Simulation summary

r2SCAN+D3 run on D022 Ni3V finished: magnetic moment per atom = 0.00 μB/atom
MS2 run on Heusler Pd2LiGe (Fm-3m) finished: lattice parameter along the a axis = 5.985 Å [experimental value: a = 6.008 Å (Heusler L21, 300 K, powder XRD)]
BLYP run on Cr3B4 (Immm) finished: spin moment of chromium = 0.00 μ_B
r2SCAN run on CdSb (Pbca) finished: volume = 29.4 Å^3/atom [experimental value: volume 28.46 Å³/atom (diffraction)]
optB86b-vdW run on foordite Nb2SnO6 finished: enthalpy of formation = -2.55 eV per atom
r2SCAN0 run on PbVO5SeF (Pbca) finished: theoretical band gap = 5.16 eV [experimental value: PbVO5SeF (orthorhombic): band gap 2.69 eV]
PBE0 run on full-Heusler MnRu2Si finished: enthalpy of formation = -0.65 eV per atom
PBE0 run on monoclinic YK3F6 finished: top Γ-point phonon frequency ν_max with the long-range dipole-dipole (LO-TO) correction = 464 cm^-1